Calculated properties

CuGe2HfO5 (P3m1); PBE; average DOS within approximately ±0.2 eV of the Fermi level: 0.249 states/eV per atom; maximum site-projected spin moment: 0.000 μB
LaY2AlO6 (Pmn21), on the lattice of LaLu2AlO6; HSE06; computed band gap: 5.48 eV
BN (Fmm2), (010) in-plane biaxial strain of +3%; GW (G₀W₀@PBE); computed band gap: 4.70 eV [lab value: unstrained BN (hexagonal, P63/mmc): band gap 5.95 eV (single crystal, direct)]
Na2Cs2OBr2 (I4/mmm), keeping the Rb2Na2OBr2 lattice; HSE06@PBE; computed lowest direct band-gap energy E_dir: 2.157 eV
Al2In2SbPAs2 (P1); HSE06@PBE; computed band gap: 0.82 eV
ordered Ge1.5Si1.5N4 (P-6), (11-20) in-plane biaxial strain of +2.4%; PET-OMat-S (machine-learned potential); E_strained − E_unstrained: 15.74 meV per atom; mean in-plane stress σ_∥ (positive = tensile): 8.744 GPa
Sn3Y (Pm-3m); PBEsol; average volume per atom: 24.9 Å3/atom
wurtzite SiC, -2.25% uniaxial deformation along [11-20]; HSE06@PBE; computed lowest direct band-gap energy E_dir: 5.138 eV [lab value: unstrained SiC (cubic, F-43m): smallest direct gap 6.0 eV (300 K)]
CoNi2Cu4 (Imm2), +2.25% uniaxial strain along [010]; EAM (force field); E_strained − E_unstrained: 1.779 meV per atom; axial stress under uniaxial loading (tensile positive): 2.183 GPa
ordered MgS0.875Se0.125 (P3m1); r2SCAN; directionally averaged hole effective mass (harmonic mean): 0.761 m0
ordered Sn0.5Ge0.5 (Fmmm), strained +2.25% in shear between [010] and [100]; MS2; average DOS within approximately ±0.2 eV of the Fermi level: 0.366 states/eV per atom; E_strained − E_unstrained: 1.169 meV per atom; shear stress τ: 0.737 GPa
Ti3YLa2O9 (P4/mmm); r2SCAN; formation energy per atom: -3.41 eV/atom
SnAg3 (Pm-3m); optB88-vdW; average DOS within approximately ±0.2 eV of the Fermi level: 0.315 states/eV per atom; Fermi velocity averaged over the Fermi surface: 11.25 10⁵ m/s
Zr3N4 (I-43d); SevenNet-l3i5 (machine-learned potential); Voigt–Reuss–Hill shear modulus: 27.02 GPa; VRH-averaged elastic modulus E: 76.03 GPa; c11: 158.2 GPa; c12: 125.2 GPa; c44: 37.62 GPa [lab value: Zr3N4 (Pnma): Young's modulus 171.5 GPa (film, mean of five paired hardness and modulus readings)]
Al2CuRu (Cmme), -1.2% uniaxial deformation along [100]; vdW-DF-C09; average volume per atom: 13.2 Å3/atom
Mg2Ge2N3Cl3 (R3), +3.6% biaxial strain in (10-10), no Poisson relaxation; PBEsol; mean in-plane stress σ_∥ (positive = tensile): 5.398 GPa
Al2O3 (R3m), (0001) in-plane biaxial strain of -2%; PBE0@PBE; computed band gap: 6.80 eV [lab value: unstrained Al2O3 (phase not stated): band gap 8.85 eV (perpendicular orientation)]
Al2AsSb (P3m1), +1.5% uniaxial strain along [1-100]; PBE; average volume per atom: 27.0 Å3/atom
CuCo (P-6m2); EAM (force field) (remark: without LO-TO splitting); top zone-centre optical mode: 294 1/cm
GaInNSb (R3m), -2.4% strain along the [0001] axis, no transverse cell relaxation; r2SCAN; computed band gap: 0.00 eV
InAlSb2 (P3m1), -1% biaxial strain in the (0001) plane; LDA; directionally averaged hole effective mass (harmonic mean): 0.077 m0
MoWGe2Si2 (C2/m), (010) in-plane biaxial strain of +0.75%; PET-OMAD-S (machine-learned potential); E_strained − E_unstrained: 2.093 meV per atom; mean in-plane stress σ_∥ (positive = tensile): 3.108 GPa
RuPt (R-3m), +1% biaxial strain in the (0001) plane; r2SCAN; average volume per atom: 14.6 Å3/atom
V2ZrHf2O10 (R3m); PBEsol; maximum site-projected spin moment: 1.099 μB
Pd4S5F3 (Imm2), at p = 6 GPa; PBE; volumetric mass density: 5.541 g/cc; ⟨d_NN⟩: 2.204 Å; minimum first-shell distance around S: 2.260 Å; longest S bond length in the first coordination shell: 2.931 Å; volume strain ε_V: -19.67 %
CrZr2HfN4 (P4mm); BLYP (remark: not the ground state; doubtful: it includes the strain energy of another functional's geometry); formation energy per atom: -1.36 eV/atom
ZnGaAlSe4 (I-4), at 0.5 GPa; LDA; average volume per atom: 22.6 Å3/atom
GaSe, sheet; HSE06; computed band gap: 3.09 eV
ordered W0.25Mo0.75S2 (Pmm2), (010) in-plane biaxial strain of +1%; optB86b-vdW; directionally averaged hole effective mass (harmonic mean): 0.718 m0
C15 HfCo2 (Fd-3m), +3% uniaxial strain along [001]; optB88-vdW; magnetization M: 0.32 μB/atom
VSi (Cmmm); LDA; average volume per atom: 12.4 Å3/atom
SnNiCuPd (F-43m); PBEsol; average DOS within approximately ±0.2 eV of the Fermi level: 0.492 states/eV per atom; Fermi velocity averaged over the Fermi surface: 7.123 10⁵ m/s